Simulation summary

β-gallium(II) selenide, (0001)-plane biaxial strain: +2.4% / r2SCAN+D3(BJ) / volume: 25 Å^3/atom [measured: unstrained GaSe (P63/mmc): volume = 24.13 Å³/atom (diffraction)]
MgSc₇ in P6̄m2, No. 187, (0001)-plane biaxial strain: +1.2% / PET-OMat-S (machine-learned potential) / volume: 25 Å^3/atom
gallium(II) sulfide in I4/mcm, No. 140, at 2 gigapascals / DFT (r2SCAN) / volume: 20 Å^3/atom [measured: GaS (P63/mmc) at ambient pressure: volume = 21.57 Å³/atom (diffraction)]
Cd₃Ga₂SnO₈ in Cm, No. 8, (001)-plane biaxial strain: -1.2% / SevenNet-0 (machine-learned potential) / volume: 13 Å^3/atom
Fe₅Co₄Ni in P4/mmm, No. 123 / DFT-PBEsol / volume: 11 Å^3/atom
AlBP2 in P-6m2 / PBE+D3 / volume: 21 Å^3/atom
HfSnS2Se2 in Pm / PBE+D3(BJ) / volume: 24 Å^3/atom
niobium disilicide in Fm3̄m, No. 225 / PBE+rVV10L / volume: 18 Å^3/atom [measured: NbSi2 (P6222): volume = 14.60 Å³/atom (diffraction)]
ordered Sn₀.₅Si₁.₅GeC in Cm, No. 8, ε_[100] = -1%, uniaxial / PET-OMat-S (machine-learned potential) / volume: 17 Å^3/atom
Hf2TiVO8 in P2 / CHGNet 0.3.0 (machine-learned potential) / volume: 13 Å^3/atom
fluorite-type CoSi2 in Fm-3m, -0.8% biaxial strain in the (001) plane / DFT-PBEsol / volume: 12 Å^3/atom [measured: unstrained CoSi2 (Fm-3m): volume = 12.87 Å³/atom (diffraction)]
CsSnBrCl₂ perovskite in P4/mmm, No. 123 / PET-MAD-S 1.6 (machine-learned potential) / volume: 36 Å^3/atom
GeSiCSn in R3m, No. 160, (101̄0)-plane biaxial strain: +1.2% / DFT-PBE / volume: 19 Å^3/atom
iron monoantimonide in P6₃/mmc, No. 194, ↑↓↑↓ spin stacking of (0001) planes / DFT-PBE / volume: 17 Å^3/atom
GeBiGaSe₄ in I4̄m2, No. 119, at 2 gigapascals / SevenNet-l3i5 (machine-learned potential) / volume: 25 Å^3/atom
ordered Ta₀.₅Nb₀.₅As₀.₂₅P₀.₇₅ in Pmm2, No. 25 / DFT (r2SCAN) / volume: 16 Å^3/atom
ScVMo₂ in P2/m, No. 10 / DFT (r2SCAN) / volume: 16 Å^3/atom
Al₂B₂N₃As in Cm, No. 8 / DFT-PBEsol / volume: 12 Å^3/atom
ordered InP₀.₂As₀.₈ in I4̄m2, No. 119, ε_[110] = +3%, uniaxial / DFT (r2SCAN) / volume: 28 Å^3/atom
HfZrTi2Se8 in C222, -2.25% biaxial strain in the (010) plane / GFN1-xTB (tight binding) / volume: 24 Å^3/atom
RbBiO₂ in C2/c, No. 15 / AM05 / volume: 22 Å^3/atom
MgSiSb₂ in P3m1, No. 156 / AM05 / volume: 31 Å^3/atom
PbMgS₂ in P3m1, No. 156 / DFT-PBEsol / volume: 28 Å^3/atom
zinc-blende Sn₀.₅Ge₀.₅ / DFT-PBE / volume: 30 Å^3/atom